Computed values

Calculations on YCd2GaS4 in P-3m1, No. 164 with a calculation of effective masses (r2SCAN on HSE06's structure, without spin-orbit coupling) yield a hole mass in the lightest direction of 0.84 mₑ, a hole mass in the heaviest direction of 1.18 mₑ, a holes' distance to the next band at their edge of 1.31 eV, an electrons' least distance to the next band, among the states near their edge of 1.38 eV and a least vertical distance from the holes' band to the next, near its edge, in r2SCAN of 0.98 eV.
With a calculation of effective masses (r2SCAN on HSE06+D3's structure, without spin-orbit coupling), we obtain for molybdenum diselenide in P63/mmc, No. 194 a hole mass in the lightest direction of 0.77 mₑ, a hole mass in the heaviest direction of 1.13 mₑ, a holes' distance to the next band at their edge of 0.87 eV, an electrons' least distance to the next band, among the states near their edge of 0.68 eV and a holes' least distance to the next band, among the states near their edge of 0.33 eV. Measurements on MoSe2 (P63/mmc) find a hole mass of 0.6 m_e (monolayer, 80 K, micro-ARPES).
With a calculation of effective masses (r2SCAN on HSE06's structure, without spin-orbit coupling), we obtain for CuZnGeSi2As5 in P1, No. 1 a hole mass in the lightest direction of 0.12 mₑ, a hole mass in the heaviest direction of 1.57 mₑ, a holes' distance to the next band at their edge of 0.22 eV, an electrons' least distance to the next band, among the states near their edge of 0.84 eV, a holes' least distance to the next band, among the states near their edge of 0.17 eV and a mean mass of the heavier carrier in r2SCAN of 0.26 mₑ.
Calculations on Ba2ZnMoO6 in Fm-3m, No. 225 with a calculation of effective masses (r2SCAN on HSE06's structure, without spin-orbit coupling) yield a hole mass in the lightest direction of 1.04 mₑ, a hole mass in the heaviest direction of 1.04 mₑ, a holes' distance to the next band at their edge of 0.36 eV, an electrons' least distance to the next band, among the states near their edge of 0.66 eV and a holes' least distance to the next band, among the states near their edge of 0.00 eV.
With a calculation of effective masses (r2SCAN on HSE06's structure, without spin-orbit coupling), we obtain for SrBi2O6 in P-31m, No. 162 a hole mass in the lightest direction of 3.00 mₑ, a hole mass in the heaviest direction of 8.91 mₑ, a holes' distance to the next band at their edge of 0.42 eV, an electrons' least distance to the next band, among the states near their edge of 2.30 eV and a holes' least distance to the next band, among the states near their edge of 0.07 eV.
With a calculation of effective masses (r2SCAN on HSE06's structure, without spin-orbit coupling), we obtain for InTiO3 in P-31m, No. 162 a hole mass in the lightest direction of 0.32 mₑ, a hole mass in the heaviest direction of 2.00 mₑ, a holes' distance to the next band at their edge of 1.09 eV, an electrons' least distance to the next band, among the states near their edge of 0.37 eV, a holes' least distance to the next band, among the states near their edge of 0.99 eV and a distance from the electrons' edge to the other spin's of 0.00 eV.
With a calculation of effective masses (r2SCAN on HSE06's structure, without spin-orbit coupling), we obtain for aluminum antimonate in Cmmm, No. 65 a hole mass in the lightest direction of 1.06 mₑ, a hole mass in the heaviest direction of 1.77 mₑ, a holes' distance to the next band at their edge of 0.69 eV, a least vertical distance from the electrons' band to the next, near its edge, in r2SCAN of 3.54 eV and a holes' least distance to the next band, among the states near their edge of 0.60 eV.
With a calculation of effective masses (r2SCAN on HSE06's structure, without spin-orbit coupling), we obtain for LiBeAs in P4/nmm, No. 129 a hole mass in the lightest direction of 0.25 mₑ, a hole mass in the heaviest direction of 0.81 mₑ, a holes' distance to the next band at their edge of 0.71 eV, an electrons' least distance to the next band, among the states near their edge of 1.04 eV, a holes' least distance to the next band, among the states near their edge of 0.00 eV and a mean mass of the heavier carrier in r2SCAN of 0.33 mₑ.
With a calculation of effective masses (r2SCAN on HSE06's structure, without spin-orbit coupling), we obtain for Sr2SnGeO6 in I4/m a hole mass in the lightest direction of 1.00 mₑ, a hole mass in the heaviest direction of 2.66 mₑ, a holes' distance to the next band at their edge of 0.00 eV, a least vertical distance from the electrons' band to the next, near its edge, in r2SCAN of 4.02 eV and a holes' least distance to the next band, among the states near their edge of 0.00 eV.
Calculations on Cu2ZrSeS2 in Pmma, No. 51 with DFT-r2SCAN yield a hole mass in the lightest direction of 0.22 mₑ, a hole mass in the heaviest direction of 1.76 mₑ, a density-of-states mass of the holes of 0.61 mₑ, a holes' distance to the next band at their edge of 0.18 eV, a holes' least distance to the next band, among the states near their edge of 0.10 eV and a distance from the holes' edge to the other spin's of 0.00 eV.
Calculations on Al2CTe in I-42d, No. 122 with a calculation of effective masses (r2SCAN on HSE06's structure, without spin-orbit coupling) yield a hole mass in the lightest direction of 0.65 mₑ, a hole mass in the heaviest direction of 0.85 mₑ, a holes' distance to the next band at their edge of 0.08 eV, an electrons' least distance to the next band, among the states near their edge of 1.01 eV and a least vertical distance from the holes' band to the next, near its edge, in r2SCAN of 0.01 eV.
Calculations on lanthanum indate in R3c, No. 161 with a calculation of effective masses (r2SCAN on HSE06's structure, without spin-orbit coupling) yield a hole mass in the lightest direction of 3.06 mₑ, a hole mass in the heaviest direction of 3.45 mₑ, a holes' distance to the next band at their edge of 0.07 eV, an electrons' least distance to the next band, among the states near their edge of 1.36 eV and a holes' least distance to the next band, among the states near their edge of 0.00 eV.
Calculations on CuGaSi2As4 in P-42c, No. 112 with a calculation of effective masses (r2SCAN on HSE06's structure, without spin-orbit coupling) yield a hole mass in the lightest direction of 0.26 mₑ, a hole mass in the heaviest direction of 0.37 mₑ, a holes' distance to the next band at their edge of 0.12 eV, an electrons' least distance to the next band, among the states near their edge of 0.58 eV, a holes' least distance to the next band, among the states near their edge of 0.05 eV and a distance from the electrons' edge to the other spin's of 0.00 eV.
Calculations on calcium indate in Fd-3m, No. 227 with a calculation of effective masses (r2SCAN on HSE06's structure, without spin-orbit coupling) yield a hole mass in the lightest direction of 3.31 mₑ, a hole mass in the heaviest direction of 3.31 mₑ, a holes' distance to the next band at their edge of 0.00 eV, an electrons' least distance to the next band, among the states near their edge of 3.43 eV, a holes' least distance to the next band, among the states near their edge of 0.00 eV and a distance from the electrons' edge to the other spin's of 0.00 eV.
Calculations on Li5AsSe4Br2 in Amm2, No. 38 with a calculation of effective masses (r2SCAN on HSE06's structure, without spin-orbit coupling) yield a hole mass in the lightest direction of 0.83 mₑ, a hole mass in the heaviest direction of 4.30 mₑ, a holes' distance to the next band at their edge of 0.56 eV, an electrons' least distance to the next band, among the states near their edge of 1.92 eV, a holes' least distance to the next band, among the states near their edge of 0.31 eV and a mean mass of the heavier carrier in r2SCAN of 1.74 mₑ.
Calculations on zinc silicon arsenide in P-42c, No. 112 with a calculation of effective masses (r2SCAN on HSE06's structure, without spin-orbit coupling) yield a hole mass in the lightest direction of 0.24 mₑ, a hole mass in the heaviest direction of 0.42 mₑ, a holes' distance to the next band at their edge of 0.18 eV, an electrons' least distance to the next band, among the states near their edge of 0.90 eV, a holes' least distance to the next band, among the states near their edge of 0.12 eV and a distance from the electrons' edge to the other spin's of 0.00 eV.
With a calculation of effective masses (r2SCAN on HSE06's structure, without spin-orbit coupling), we obtain for wolframite indium tantalate in P2/c, No. 13 a hole mass in the lightest direction of 2.50 mₑ, a hole mass in the heaviest direction of 3.25 mₑ, a holes' distance to the next band at their edge of 0.26 eV, an electrons' least distance to the next band, among the states near their edge of 0.13 eV and a holes' least distance to the next band, among the states near their edge of 0.02 eV.
With a calculation of effective masses (r2SCAN on HSE06's structure, without spin-orbit coupling), we obtain for K2RhInH6 in R3m, No. 160 a hole mass in the lightest direction of 2.31 mₑ, a hole mass in the heaviest direction of 3.60 mₑ, a holes' distance to the next band at their edge of 1.22 eV, an electrons' least distance to the next band, among the states near their edge of 1.89 eV, a holes' least distance to the next band, among the states near their edge of 1.11 eV and a distance from the electrons' edge to the other spin's of 0.00 eV.
With a calculation of effective masses (r2SCAN on HSE06's structure, without spin-orbit coupling), we obtain for KLuSe2 in R-3m, No. 166 a hole mass in the lightest direction of 0.49 mₑ, a hole mass in the heaviest direction of 3.73 mₑ, a holes' distance to the next band at their edge of 0.00 eV, an electrons' least distance to the next band, among the states near their edge of 2.22 eV, a holes' least distance to the next band, among the states near their edge of 0.00 eV and a mean mass of the heavier carrier in r2SCAN of 0.68 mₑ.
Calculations on BaLa2Sn3O10 in P4/mmm, No. 123 with a calculation of effective masses (r2SCAN on HSE06's structure, without spin-orbit coupling) yield a hole mass in the lightest direction of 3.71 mₑ, a hole mass in the heaviest direction of 4.72 mₑ, a holes' distance to the next band at their edge of 0.13 eV, an electrons' least distance to the next band, among the states near their edge of 0.91 eV and a holes' least distance to the next band, among the states near their edge of 0.00 eV.
Calculations on GaSeBr in Pnma, No. 62 with a calculation of effective masses (r2SCAN on HSE06+D3's structure, without spin-orbit coupling) yield a hole mass in the lightest direction of 0.64 mₑ, a hole mass in the heaviest direction of 20.76 mₑ, a holes' distance to the next band at their edge of 0.01 eV, an electrons' least distance to the next band, among the states near their edge of 0.42 eV and a holes' least distance to the next band, among the states near their edge of 0.00 eV.
Calculations on AcAlO3 in Pm-3m with a calculation of effective masses (r2SCAN on HSE06's structure, without spin-orbit coupling) yield a hole mass in the lightest direction of 1.46 mₑ, a hole mass in the heaviest direction of 1.46 mₑ, a holes' distance to the next band at their edge of 0.00 eV, an electrons' least distance to the next band, among the states near their edge of 0.00 eV and a holes' least distance to the next band, among the states near their edge of 0.00 eV.
Calculations on ZrSnS4 in P2/m with a calculation of effective masses (r2SCAN on HSE06+D3's structure, without spin-orbit coupling) yield a hole mass in the lightest direction of 0.27 mₑ, a hole mass in the heaviest direction of 3.19 mₑ, a holes' distance to the next band at their edge of 0.36 eV, an electrons' least distance to the next band, among the states near their edge of 1.85 eV, a holes' least distance to the next band, among the states near their edge of 0.27 eV and a distance from the electrons' edge to the other spin's of 0.00 eV.
With a calculation of effective masses (r2SCAN on HSE06+D3's structure, without spin-orbit coupling), we obtain for Si3H2S in C2/m, No. 12 a hole mass in the lightest direction of 0.15 mₑ, a hole mass in the heaviest direction of 2.43 mₑ, a holes' distance to the next band at their edge of 1.28 eV, an electrons' least distance to the next band, among the states near their edge of 0.09 eV and a holes' least distance to the next band, among the states near their edge of 1.15 eV.
Calculations on PdGeS3 in Pmma, No. 51 with a calculation of effective masses (r2SCAN on HSE06+D3's structure, without spin-orbit coupling) yield a hole mass in the lightest direction of 0.37 mₑ, a hole mass in the heaviest direction of 1.90 mₑ, a holes' distance to the next band at their edge of 0.61 eV, an electrons' least distance to the next band, among the states near their edge of 0.66 eV, a holes' least distance to the next band, among the states near their edge of 0.45 eV and a distance from the electrons' edge to the other spin's of 0.00 eV.
Calculations on chalcopyrite silver aluminum sulfide in I-42d, No. 122 with a calculation of effective masses (r2SCAN on HSE06's structure, without spin-orbit coupling) yield a hole mass in the lightest direction of 1.87 mₑ, a hole mass in the heaviest direction of 3.80 mₑ, a holes' distance to the next band at their edge of 0.40 eV, a least vertical distance from the electrons' band to the next, near its edge, in r2SCAN of 0.70 eV and a holes' least distance to the next band, among the states near their edge of 0.23 eV.
With a calculation of effective masses (r2SCAN on HSE06's structure, without spin-orbit coupling), we obtain for Mg2Al2Se5 in P-3m1, No. 164 a hole mass in the lightest direction of 1.23 mₑ, a holes' distance to the next band at their edge of 0.00 eV, an electrons' least distance to the next band, among the states near their edge of 0.22 eV and a holes' least distance to the next band, among the states near their edge of 0.00 eV.
Calculations on LaGeSbO6 in P312, No. 149 with a calculation of effective masses (r2SCAN on HSE06's structure, without spin-orbit coupling) yield a hole mass in the lightest direction of 3.49 mₑ, a hole mass in the heaviest direction of 3.50 mₑ, a holes' distance to the next band at their edge of 0.18 eV, an electrons' least distance to the next band, among the states near their edge of 0.89 eV and a holes' least distance to the next band, among the states near their edge of 0.04 eV.
With a calculation of effective masses (r2SCAN on HSE06's structure, without spin-orbit coupling), we obtain for LiMg3GaO5 in Cm, No. 8 a hole mass in the lightest direction of 2.56 mₑ, a hole mass in the heaviest direction of 2.82 mₑ, a holes' distance to the next band at their edge of 0.34 eV, an electrons' least distance to the next band, among the states near their edge of 4.71 eV and a holes' least distance to the next band, among the states near their edge of 0.00 eV.
With r2SCAN+D4, we obtain for WO3 in P4/nmm a hole mass in the lightest direction of 1.07 mₑ and a holes' distance to the next band at their edge of 0.37 eV.
With a calculation of effective masses (r2SCAN on HSE06's structure, without spin-orbit coupling), we obtain for BaTeO3 in R3m a hole mass in the lightest direction of 0.31 mₑ, a hole mass in the heaviest direction of 0.33 mₑ, a holes' distance to the next band at their edge of 2.44 eV, an electrons' least distance to the next band, among the states near their edge of 0.00 eV and a holes' least distance to the next band, among the states near their edge of 2.34 eV.
Calculations on ScSeBr in Pmmn, No. 59 with a calculation of effective masses (r2SCAN on HSE06+D3's structure, without spin-orbit coupling) yield a hole mass in the lightest direction of 0.28 mₑ, a hole mass in the heaviest direction of 35.52 mₑ, a holes' distance to the next band at their edge of 0.25 eV, an electrons' least distance to the next band, among the states near their edge of 0.00 eV and a holes' least distance to the next band, among the states near their edge of 0.19 eV.